Simulation summary

Calculations on V6Ni3Pt (space group Amm2) (at 8 GPa) with SevenNet-l3i5 (machine-learned potential) (remark: doubtful: it relaxed to a cell whose proportions differ from the given one's by over 8%) yield a mean atomic volume of 12.5 Å³ per atom.
Calculations on Mn₄NiGa₅ (space group #123) with PBEsol+DMFT yield a maximum PM-phase persistent d-shell moment of 2.814 μ_B and a maximum short-time (τ = 0) d-shell moment of 3.154 μ_B.
With HSE, we obtain for omega-phase titanium ([11-20]–[1-100] shear strain: +1.2%) a density of electronic states g(E) within roughly 0.2 eV on either side of the Fermi level of 0.471 states/eV per atom, an average electron speed at the Fermi level of 2.276 10⁵ m/s, a ΔE vs. the undeformed cell of 0.505 meV per atom and a shear component of the stress tensor of 0.826 GPa.
With vdW-DF-cx, we obtain for Sr₄ZnCd (space group #129) (using the Ba₄ZnCd cell parameters) a density of electronic states g(E) within roughly 0.4 eV on either side of the Fermi level of 0.825 states/eV per atom.
With GGA-PBEsol, we obtain for GeSi4C5 (space group P3m1) a mean atomic volume of 10.6 Å³ per atom.
Calculations on Nb2VSe4Te2 (space group P3m1) with rev-vdW-DF2 yield a total magnetic moment per atom of 0.10 μB/atom.
With DFT-LDA, we obtain for Ta3WB4 (space group Cm) (Cm order) a density of electronic states g(E) within roughly 0.4 eV on either side of the Fermi level of 0.284 states/eV per atom.
Calculations on HgZn₆Te₇ (space group #160) with Stillinger-Weber (force field) yield a mean atomic volume of 29.1 Å³ per atom.
With r2SCAN+D3(BJ), we obtain for TiSe₂ (titanium(IV) selenide) (space group #166) (+0.8% (0001) biaxial strain) a computed bandgap of 0.00 eV. Measurements on unstrained TiSe2 (1T, normal state (1x1x1), P-3m1) find a band gap of 0.08 eV (300 K, ARPES).
Calculations on Ga₄GeSb₂Se (space group #121) with vdW-DF2 (remark: without LO-TO splitting) yield an ω_max(Γ) of 224 cm-1.
With mTASK, we obtain for CsPbInCl₆ (space group #149) ((0001) biaxial strain, ε∥ = +1.5%, ε⊥ = 0) a computed bandgap of 5.09 eV.
Calculations on elpasolite cesium sodium scandium chloride with r²SCAN yield a polycrystalline Poisson's ratio ν (Hill average) of 0.251, a longitudinal wave speed cL in a polycrystal of 3.645 km s⁻¹, a transverse sound velocity vt of the polycrystalline aggregate of 2.103 km s⁻¹ and a Debye temperature (elastic) of 226.2 K.
Calculations on Al2PSb (space group I-42d) with DFT-LDA yield a computed minimum direct energy gap of 1.142 eV.
With HSE, we obtain for Ba₂AgCu₄Sb₃ (space group #115) (remark: doubtful: it includes the strain energy of another functional's geometry) a formation enthalpy of -0.54 eV/atom.
Calculations on Sr₂Ca₂Sb₂S (space group #139) with HSE yield a computed bandgap of 1.39 eV.
With GGA-PBEsol, we obtain for In₂Al₄P₅Sb (space group #156) (+0.5% (10-10) biaxial strain) a ΔE vs. the undeformed cell of 0.435 meV per atom and a mean in-plane normal stress in the tension-positive convention of 0.695 GPa.
With GGA-PBEsol, we obtain for Ru2CoPtNi2 (space group P4mm) a density of electronic states g(E) within roughly 0.2 eV on either side of the Fermi level of 1.276 states/eV per atom, a spin polarisation near the Fermi level of -12.66 %, a maximum local spin moment of 0.919 μ_B, a magnetocrystalline anisotropy per atom (positive favours an easy axis over an easy plane) of 0.012 meV per atom, a K_MCA (> 0 for an easy axis) of 0.164 MJ/m³ and an orbital moment of the most magnetic element of 0.034 μ_B.
With MACE-MPA-0 (machine-learned potential), we obtain for Co₂Se₃ (dicobalt triselenide) (space group #11) (remark: without LO-TO splitting) an ω_max(Γ) of 223 cm-1.
Calculations on UV2 (space group Fd-3m) with r²SCAN yield a Debye temperature (elastic) of 281.5 K.
With r2SCAN0, we obtain for BaTa₂Se₂S₄ (space group #8) (pressure: 0.5 GPa) a computed minimum direct energy gap of 2.703 eV.
With r²SCAN, we obtain for TiNb₃Ga₄ (space group #25) a density of electronic states g(E) within roughly 0.2 eV on either side of the Fermi level of 0.382 states/eV per atom, a shear modulus (VRH average) of 70.96 GPa, an E_VRH of 185.0 GPa, a polycrystalline Poisson's ratio ν (Hill average) of 0.303, a longitudinal wave speed cL in a polycrystal of 5.727 km s⁻¹ and a transverse sound velocity vt of the polycrystalline aggregate of 3.042 km s⁻¹.
Calculations on Ba₂TiO₂S₂ (space group #11) with MACE-MPA-0 (machine-learned potential) (remark: without LO-TO splitting) yield an ω_max(Γ) of 762 cm-1.
With GGA-PBEsol, we obtain for HfNi₂Sb (space group #225) a mass density of 11.55 g/cm3, an average nearest-neighbor distance ⟨dNN⟩ of 2.692 angstrom, a lattice parameter a of 6.216 angstrom and an avg. NN distance at the Hf site (8 neighbors) of 2.692 angstrom.
Calculations on CrCu₅ (space group #12) with SevenNet-0 (machine-learned potential) yield a shear modulus (VRH average) of 36.34 GPa, an E_VRH of 99.86 GPa, a highest zone-center phonon frequency of the computed cell of 232.1 cm-1, a polycrystalline Poisson's ratio ν (Hill average) of 0.374, a longitudinal wave speed cL in a polycrystal of 4.605 km s⁻¹ and a transverse sound velocity vt of the polycrystalline aggregate of 2.066 km s⁻¹.